DFT results

Nitrogen at the carbon position (site 2 of 2) in hexagonal Ti₄GaC₃ (P6₃/mmc) (16.7% N substitution) was studied in r²SCAN, where its length of lattice vector a equals 3.071 Å, its cell length c equals 23.08 Å, its doped-site bond distance d_avg, averaged over the 6 nearest neighbours equals 2.134 Å and its change in cell volume per atom equals -1.060 %.
Bismuth at the selenium position in orthorhombic Cd₂HgSeTe₂ (Cmc2₁) (1/6 substitution) was studied in r²SCAN+rVV10+SOC, where its substitution energy equals 1.9 eV.
trigonal CrTi₂MoN₄ (P3m1) was studied in MACE-MPA-0 (machine-learned potential), where its K0 equals 329 GPa.
Mercury at the copper position in wurtzite CuH (1/18 substitution) was studied in PET-OMAD-S (machine-learned potential), where its substitution energy equals 1.0 eV.
Germanium at the silicon position (site 6 of 8) in rhombohedral Mo₂Co₂Ni₃Si₈ (R3m) (1/24 substitution) was studied in GGA-PBEsol, where its substitution energy equals 0.3 eV.
Within r²SCAN, Mn2Hg5 (P4/mbm) is found to have a volume of 21 Å³ per atom. In the lab, it shows a volume of 20.39 Å³/atom (diffraction).
Within rMS-RPBEl, an atomically thin sheet of triclinic AuCoF₆ (P1̄) (1 layer thick) is found to have a computed bandgap of 1.2 eV.
hexagonal Y₂CuAl₃ (P6₃/mmc) was studied in SevenNet-l3i5 (machine-learned potential), where its elastic stiffness constant C44 equals 29.96 GPa, its ν (Hill average) equals 0.316, its longitudinal sound speed in the polycrystalline material equals 5.017 km s⁻¹, its polycrystalline shear wave velocity equals 2.604 km s⁻¹ and its θD from the mean sound velocity equals 322.5 K.
Within LDA, the (010) surface plane of monoclinic K₂HgCl₄ (C2/m) (10.4 Å thick film) (remark: doubtful: it includes the strain energy of another functional's geometry) is found to have a surface formation energy of 0.2 J/m2.
Germanium at the aluminum position in hexagonal YScPt₄Al₂ (P6̄m2) (1/8 substitution) was studied in r²SCAN, where its DOS within ~0.4 eV of EF equals 0.470 states/eV per atom.
A neutral vacant vanadium site (site 9 of 9) in triclinic V₉S₈ (P1) (supercell of 34 atoms) was studied in TM (remark: doubtful: the average over energy may be far from the value at the Fermi level itself, and can even change the other way), where its DOS within ~0.4 eV of EF equals 0.650 states/eV per atom.
A neutral platinum interstitial in trigonal PtBi₂ (P3̄m1) (supercell of 27 atoms) was studied in GGA-PBEsol, where its maximum atomic displacement in the host lattice equals 0.136 Å.
The (112̄0) surface plane of trigonal CdTiTeO₆ (P312) (10.3 Å thick film) was studied in HSE, where its mean NN distance equals 1.903 Å, its vertical distance between the film's topmost and bottommost nuclei equals 9.636 Å and its shortest interatomic distance equals 1.682 Å.
Within HSE06@PBE, an atomically thin sheet of 1T-SnSSe (1 layer thick) is found to have a computed bandgap of 1.7 eV. As measured, SnSSe (alloy, P-3m1) has a band gap of 1.59 eV (nanostructure, diffuse reflectance).
Within HSE, a neutral vacant aluminum site in tetragonal FeAlSi (I4mm) (supercell of 27 atoms) is found to have a DOS within ~0.4 eV of EF of 0.105 states/eV per atom, a spin polarization near the Fermi level of 25.38 %, a total magnetic moment per cell of 7.993 μ_B and a maximum local spin moment of 1.703 μ_B.
Within r²SCAN, the (010) surface plane of monoclinic Sr₅Si₄ (C2/m) (4.8 Å thick film) is found to have an E_vac − EF of 2.4 eV.
Within r²SCAN, zirconium at the tantalum position in rock-salt TaC (Fm3̄m) (1/27 substitution) is found to have a substitution energy of -0.8 eV.
The (110) surface plane of tetragonal Sc₃Ru₂Ni (P4/mmm) (9.0 Å thick film) was studied in GGA-PBEsol, where its surface formation energy equals 2.0 J/m2.
Within GGA-PBEsol, lead at the mercury position in beta-HgS (1/16 substitution) (remark: doubtful: it includes the strain energy of another functional's geometry) is found to have a substitution energy of 0.0 eV.
Within GGA-PBEsol, tellurium at the titanium position in ilmenite NiTiO₃ (R3̄) (1/8 substitution) (remark: not the ground state) is found to have a computed max. energy gap near EF of 0.451 eV and a computed HOMO-LUMO gap of 0.451 eV.
Within MACE-MPA-0 (machine-learned potential), monoclinic Pd₁₀ZnAg (C2/m) is found to have a polycrystalline shear wave velocity of 1.997 km s⁻¹ and a θD from the mean sound velocity of 268.1 K.
Within r²SCAN, Y2Au3Zn4Al (C222) is found to have a DOS within ~0.4 eV of EF of 0.440 states/eV per atom.
The (001) surface plane of orthorhombic ScZr₂Bi (Cmcm) (4.3 Å thick film) was studied in r²SCAN, where its E_vac − EF equals 3.5 eV.
Within PBEsol+DMFT, Au substituting for Al (12-fold site) in Fe5Al8 (I-43m) (1 in 16) is found to have a max. long-lived d moment (PM state) of 1.434 μ_B and a max. d-shell μ_inst of 2.103 μ_B.
SnPt2S2Se4 (C2/m) was studied in rVV10, where its G_VRH equals 26.21 GPa, its Young's modulus E in the Hill approximation equals 65.77 GPa and its ν (Hill average) equals 0.255.
Within HSE, the (100) surface of Ga3NP2 (I-4m2) (3.6 Å film) is found to have a fraction of incident light absorbed by the unsupported film at 589 nm of 0.233 % and a fraction of incident light absorbed by the unsupported film at 193 nm of 10.17 %.
Within r²SCAN, As substituting for S (site 2 of 2) in Sc3InS6 (R3) (4.17% As) is found to have a total magnetic moment per cell of 1 μ_B and a maximum local spin moment of 0.448 μ_B.
Pt4Ag2Se5S (Cm) was studied in r²SCAN, where its K0 equals 62 GPa.
Within EAM (force field), the (010) surface plane of orthorhombic AuCu₅ (Cmmm) (11.0 Å thick film) is found to have a surface formation energy of 1.4 J/m2.
Within mBEEF, a neutral vacant tin site in cubic K₂NbSnO₆ (Fm3̄m) (40-atom host supercell, chemical potentials taken from the elemental phases) (remark: doubtful: it includes the strain energy of another functional's geometry) is found to have a defect formation energy of 8.5 eV.
Within LDA+U, DyNiSb2 (P4/nmm) is found to have a DOS within ~0.2 eV of EF of 0.591 states/eV per atom, a spin polarization near the Fermi level of -5.13 % and a maximum local spin moment of 4.966 μ_B.
Within r²SCAN, tetragonal YCuAs₂ (I4/mmm) is found to have a length of lattice vector a of 3.880 Å, a cell length c of 19.92 Å, a mass density of 6.694 g/cm3, a mean NN distance of 2.667 Å and a shortest interatomic distance of 2.490 Å.